Computed values

| formula | symmetry | system | theory | result | measured |
|---|---|---|---|---|---|
| TiPbAs2O8 | C2/m | - | DD-PBE0 | calculated minimum direct energy gap 4.686 eV; median optical transition energy 9.385 eV | - |
| K2CsAsO4 | I-42m | -1% uniaxial deformation along [110] | HSE06 | calculated minimum direct energy gap 5.210 eV; hole effective mass m_h* harmonically averaged over directions 3.640 m_0; strain-induced change in total energy 0.101 meV per atom; longitudinal stress in uniaxial tension (+) or compression (−) -0.149 GPa | - |
| IrSbTe | Pmn21 | - | HSE06 | calculated minimum direct energy gap 1.469 eV | - |
| MgSiN2 | Cm | same cell size and shape as MgGeN2 | TPSS | calculated minimum direct energy gap 2.134 eV | MgSiN2 (Pna21): smallest direct gap = 6.35 eV (film, optical transmittance) |
| MgS | P63mc | input structure in space group P63mc | SCAN0 | calculated minimum direct energy gap 5.675 eV | - |
| ordered Cd0.875Hg0.125Se0.125Te0.875 | Pmm2 | - | LMBJ | calculated minimum direct energy gap 1.228 eV | - |
| Rb2LiAlH6 | Fm-3m | - | HSE06 | calculated minimum direct energy gap 3.790 eV; hole effective mass m_h* harmonically averaged over directions 0.654 m_0 | - |
| Zn6S5Se | P31m | - | B3PW91 | calculated minimum direct energy gap 3.562 eV | - |
| Ti3Ge2SiN8 | R3m | - | HSE06 | calculated minimum direct energy gap 0.607 eV | - |
| CdN3 | P21/c | - | HSE06+D3 | calculated minimum direct energy gap 2.400 eV | - |
| In2GaAlSe4 | I-4 | - | HSE06 | calculated minimum direct energy gap 2.322 eV | - |
| Sr3AsClBr2 | P4/mmm | under biaxial strain of +0.5% in the (001) plane | r2SCAN | calculated minimum direct energy gap 1.886 eV | - |
| ordered PbSe0.8Te0.2 | P63/mmc | - | HSE06 | calculated minimum direct energy gap 1.330 eV | - |
| Ta2O5 | P-1 | - | HSE06+D3 | calculated minimum direct energy gap 5.189 eV | Ta2O5 (Amm2): band gap = 4.0 eV (powder, diffuse reflectance) |
| CdPb3Se2Te2 | R-3m | under biaxial strain of +1.5% in the (11-20) plane | B3PW91 | calculated minimum direct energy gap 1.627 eV | - |
| C5H4Cl2OS2 | C2/c | - | HSE06+D3(BJ) | calculated minimum direct energy gap 4.133 eV; hole effective mass m_h* harmonically averaged over directions 1.579 m_0; Voigt–Reuss–Hill shear modulus 6.54 GPa; E_Hill 16.36 GPa; ν_VRH 0.250 | - |